Calculated properties

formula; symmetry; system; lab value; functional; remark; result
CdSe; P6₃/mmc, no. 194; -; CdSe (P63mc): volume 28.05 Å³/atom (diffraction); PBEsol; -; atomic volume 22.6 Å3/atom
AuGaSSe; Cm, no. 8; -; -; LDA; -; ⟨v_F⟩ 2.999 10⁵ m/s
AlB₃N₄; P6̄m2, no. 187; pressure: 6 GPa; -; HSE06; -; calculated band gap E_g 3.25 eV
HfOS; P213; -; -; optB88-vdW; -; atomic volume 15.4 Å3/atom
SnGe₄S₂Se₃; R3m, no. 160; (101̄0) biaxial strain, ε_∥ = +2%, ε_⊥ = 0; -; LDA; -; "average nearest-neighbor distance 2.638 Å; distance from tin to the closest atom in its first coordination shell 2.697 Å; distance from tin to the furthest atom in its first coordination sphere 2.719 Å"
Fe₅Co₄Pd; P4/mmm, no. 123; -0.5% isotropic strain within the (001) plane; -; PET-OMat-S (machine-learned potential); -; atomic volume 11.9 Å3/atom
PbMgBr₂I₂; Pmm2, no. 25; -; -; HSE06@PBE; -; calculated minimum direct band gap 3.329 eV
CuMnSb; I-4m2; -; CuMnSb (cubic half-Heusler, F-43m): ordered moment 3.95 μB (for Mn); PBEsol; -; "N(E) within ~0.4 eV of E_F 0.383 states/eV per atom; largest on-site spin moment 3.800 μ_B"
NiAl₃; R3̄m, no. 166; +0.75% isotropic strain within the (0001) plane; -; EAM (force field); -; "E_strain 0.879 meV per atom; mean in-plane normal stress in the tension-positive convention 1.284 GPa"
Rb₄PtPdC₄; P3̄m1, no. 164; -; -; PET-MAD-S 1.6 (machine-learned potential); -; atomic volume 25.9 Å3/atom
zinc-blende GaP; F-43m; -1% uniaxial strain along [110]; -; r2SCAN; -; minimum optical phonon frequency ω_min at the Γ point (imaginary modes negative) 361.6 1/cm
HgS; P3₂21, no. 154; -; -; PBE; doubtful; m_h* (harmonic average over directions) 1.453 m_e
Pd₂Ni₂GeSi₃; Pm, no. 6; -0.5% isotropic strain within the (001) plane; -; MACE-MPA-0 (machine-learned potential); -; "E_strain 0.431 meV per atom; mean in-plane normal stress in the tension-positive convention -1.015 GPa"
ordered In₀.₆Ga₀.₄Sb; R3m, no. 160; -2% isotropic strain within the (0001) plane; -; PBEsol; -; lattice strain perpendicular to the (0001) planes 1.194 %
Ba₂GaTaO₆; P4/mmm, no. 123; -; -; HSE06@PBE; -; calculated band gap E_g 3.12 eV
ZnTiCS; R3m; -; -; r2SCAN; -; atomic volume 16.5 Å3/atom
VO2(B); C2/m; -1% uniaxial strain along [100]; unstrained VO2 (C2/m): volume 11.42 Å³/atom (diffraction); MACE-MPA-0 (machine-learned potential); -; atomic volume 12.0 Å3/atom
GeSe; -; ultrathin sheet, under an in-plane biaxial strain of +3%; -; LDA; -; ionization energy 4.90 eV
Ga₂Al₂N₃P; Pm, no. 6; -; -; MACE-MPA-0 (machine-learned potential); -; ΔH_f -0.70 eV atom⁻¹
wurtzite InSb; -; -; InSb (F-43m): volume 34.12 Å³/atom (diffraction); PBEsol; -; atomic volume 34.5 Å3/atom
thortveitite-type Mn2P2O7; C2/m; +1% biaxial strain in the (100) plane, other dimensions held; -; LDA; -; magnetic moment per atom 0.91 μ_B/atom
L11 NiCu; R-3m; -; -; PET-OMat-S (machine-learned potential); -; atomic volume 11.2 Å3/atom
Ge₃N₄; P31c, no. 159; -; -; PBE; -; atomic volume 12.8 Å3/atom
PdNi; Pm-3m; -; -; PBE; -; magnetic moment per atom 0.52 μ_B/atom